r2SCAN predicts that double perovskite YBa2SbO6 (remark: without LO-TO splitting) has a top zone-centre optical mode of 768 cm-1. PBEsol gives AuKS (space group Cmcm, orthorhombic) (remark: without LO-TO splitting) a top zone-centre optical mode of 330 cm-1. HSEsol+SOC predicts that chalcopyrite ZnGeP2 (space group I-42d) (+1% biaxial strain in the (110) plane) (remark: without LO-TO splitting) has a top zone-centre optical mode of 403 cm-1. Experiment gives unstrained ZnGeP2 (I-42d) a highest zone-centre phonon of 399 cm⁻¹ (optical phonon spectroscopy). HSE06 gives LaPtCu4 (space group F-43m) (remark: without LO-TO splitting) a top zone-centre optical mode of 250 cm-1. PET-OMat-S (machine-learned potential) gives Rh2In3 (space group P-3m1) (-2.4% uniaxial strain along [0001]) (remark: without LO-TO splitting) a top zone-centre optical mode of 212 cm-1. PBEsol predicts that InAu2Pd (space group P4/mmm, tetragonal) (remark: without LO-TO splitting) has a top zone-centre optical mode of 165 cm-1. PBEsol predicts that VBiO5 (space group C2/c) (remark: without LO-TO splitting) has a top zone-centre optical mode of 881 cm-1. vdW-DF-C09 gives Ca3SeC3 (space group Cmmm, orthorhombic) (+1.5% uniaxial strain along [010]) (remark: without LO-TO splitting) a top zone-centre optical mode of 1650 cm-1. r2SCAN gives ScInN2 (space group I41/amd) (remark: without LO-TO splitting) a top zone-centre optical mode of 522 cm-1. HSE06+D3(BJ) gives PtSnTiSe6 (space group P3m1, trigonal) (remark: without LO-TO splitting) a top zone-centre optical mode of 305 cm-1. PBEsol gives MoPt2-type VPt2 (space group Immm) (+2% biaxial strain in the (001) plane, other dimensions held) (remark: without LO-TO splitting) a top zone-centre optical mode of 202 cm-1. PBEsol gives AlHg2AgTe4 (space group I-42m, tetragonal) (at 1.5 GPa) (remark: without LO-TO splitting) a top zone-centre optical mode of 306 cm-1. HSE06 predicts that Mo4WTa (space group Cmmm, orthorhombic) (-2% biaxial strain in the (010) plane) (remark: without LO-TO splitting) has a top zone-centre optical mode of 296 cm-1. PBEsol gives Sr2NiCu (space group R3m) (remark: without LO-TO splitting) a top zone-centre optical mode of 211 cm-1. r2SCAN gives Rh2Mn (space group C2/m, monoclinic) (remark: not the ground state; without LO-TO splitting) a top zone-centre optical mode of 233 cm-1. PBEsol predicts that Pd2YGe2 (space group I4/mmm, tetragonal) (remark: without LO-TO splitting) has a top zone-centre optical mode of 272 cm-1. PBEsol gives NiPtRu4 (space group Cmmm, orthorhombic) (remark: without LO-TO splitting) a top zone-centre optical mode of 261 cm-1. PBEsol gives Mn4InAl (space group Cmmm) (remark: without LO-TO splitting) a top zone-centre optical mode of 351 cm-1. HSE06 predicts that Al2MnV (space group F-43m, cubic) (-3% uniaxial strain along [110]) (remark: without LO-TO splitting) has a top zone-centre optical mode of 441 cm-1. LDA predicts that Zn2SCl2 (space group P-3m1, trigonal) (remark: without LO-TO splitting) has a top zone-centre optical mode of 296 cm-1. PBEsol gives Ga5InSb6 (space group P3m1, trigonal) (remark: without LO-TO splitting) a top zone-centre optical mode of 217 cm-1. r2SCAN predicts that MnTiSb (space group P4/nmm, tetragonal) (remark: without LO-TO splitting) has a top zone-centre optical mode of 317 cm-1. PET-OMAD-S (machine-learned potential) predicts that BaSrCdAs2 (space group Cmc21) (remark: without LO-TO splitting) has a top zone-centre optical mode of 175 cm-1. PBEsol gives antiperovskite Mg3NAs (at 2.5 GPa) (remark: without LO-TO splitting) a top zone-centre optical mode of 581 cm-1. HSE06 predicts that WV4Hf (space group F-43m, cubic) (remark: without LO-TO splitting) has a top zone-centre optical mode of 319 cm-1. PBEsol gives Ir2NiTa (space group I-4m2, tetragonal) (remark: without LO-TO splitting) a top zone-centre optical mode of 197 cm-1. PET-OMat-S (machine-learned potential) gives Cr4MnCaSe8 (space group F-43m, cubic) (+1% uniaxial strain along [111], other dimensions held) (remark: without LO-TO splitting) a top zone-centre optical mode of 267 cm-1. HSE06 gives GaAuSe2 (space group P42/m, tetragonal) (+1% biaxial strain in the (110) plane) (remark: without LO-TO splitting) a top zone-centre optical mode of 287 cm-1. PET-OMat-S (machine-learned potential) gives Pb2SiGe2 (space group Cm, monoclinic) (on the lattice of Sn2SiGe2) (remark: without LO-TO splitting) a top zone-centre optical mode of 368 cm-1. r2SCAN gives Al3GaSb3As (space group Pm, monoclinic) (remark: without LO-TO splitting) a top zone-centre optical mode of 352 cm-1. r2SCAN gives AlGa2BAs4 (space group P-42m, tetragonal) (remark: without LO-TO splitting) a top zone-centre optical mode of 521 cm-1. PET-OMat-S (machine-learned potential) gives In4NP2As (space group P-4m2, tetragonal) (remark: without LO-TO splitting) a top zone-centre optical mode of 384 cm-1.